First-principles data

Compound  Space group  Case  Theory  Remark  Result  measured
Ag3AlGa2S6  P31m  -  r2SCAN+D3(BJ)  doubtful: it includes the strain energy of another functional's geometry  formation energy -0.68 eV per atom  -
Y6PO12  R-3  -  PBEsol  without LO-TO splitting  highest zone-center phonon 654 cm⁻¹  -
BaPbF6 (barium hexafluoroplumbate)  R-3m, rhombohedral  -  r2SCAN  -  volume 15.9 Å³ per atom  volume 15.08 Å³/atom (diffraction)
LaPtSi3  I4mm, tetragonal  -  r2SCAN  -  density 7.556 g/cm³; mean distance to the nearest neighbour 2.581 Å; lattice constant a 4.362 Å; lattice constant c 9.661 Å; mean distance from the Si site to its first shell of neighbours 2.504 Å  a = 4.347, c = 9.637 Å (tetragonal BaNiSn3-type, 300 K, powder neutron diffraction)
SrPb2O2I2  C2/m  +1% biaxial strain in the (001) plane  GLLB-SC  -  calculated smallest direct gap 4.417 eV  -
PuCl3 (plutonium trichloride)  P63/m, hexagonal  -  WC  doubtful  density of states within about 0.2 eV of the Fermi level 1.904 states/eV per atom; spin polarisation near the Fermi level 100 %  -
ordered Cd0.25Mg0.75Se0.75Te0.25  R3m, rhombohedral  -  revTPSS  -  volume 28.8 Å³ per atom  -
MgGeZn2O4  Pmm2  -  r2SCAN  -  formation energy -1.71 eV per atom  -
Al4CO4 (aluminum tetraoxycarbide)  Cmc21, orthorhombic  +2.25% uniaxial strain along [001], other dimensions held  PBEsol  -  energy relative to the unstrained cell 3.992 meV/atom; uniaxial stress, positive in tension 4.552 GPa  -
ScHfTaO6  P42nm  +1.5% uniaxial strain along [100]  r2SCAN+D3(BJ)  -  mean electronic relative permittivity 4.673; long-wavelength refractive index (mean over directions) 2.162  -
Nb2Ru  P-3m1  -  MACE-MPA-0 (machine-learned potential)  -  bulk modulus 230 GPa  -
ZrAlC  P4/nmm, tetragonal  -  TM  -  volume 14.0 Å³ per atom  -